DFT results

## Hg3MgS2Se2 (space group Cmm2)
r²SCAN results
E_onset (α = 10 μm⁻¹): 2.125 eV
optical reflectance for 589 nm light: 26.43 %
refractive index n (λ = 589 nm): 3.040
refractive index n (λ = 193 nm): 2.117
k (193 nm): 1.377

## GeBiS (space group C2/m)
r²SCAN results
remark: doubtful: it includes the strain energy of another functional's geometry
formation energy from the elements: -0.15 eV per atom

## Fe2AlB2 MAB phase
MS-PBEl results
density of states N(E) averaged over approximately EF ± 0.2 eV: 0.205 states/eV per atom
spin polarisation near the Fermi level: 22.61 %
highest spin moment of any atom: 1.501 Bohr magnetons
experiment: ordered moment = 1.4 μB (orthorhombic AlFe2B2 type, for Fe, neutron powder diffraction)

## MoSeTe (space group Pm), -1.5% biaxial strain in the (001) plane
r2SCAN+D3(BJ) results
lattice constant a: 5.984 angstrom
cell parameter along the b axis: 3.340 angstrom
cell length c: 13.81 angstrom
calculated density: 7.283 g cm⁻³
average nearest-neighbor distance: 2.617 angstrom
distance from molybdenum to the closest atom in its first coordination shell: 2.514 angstrom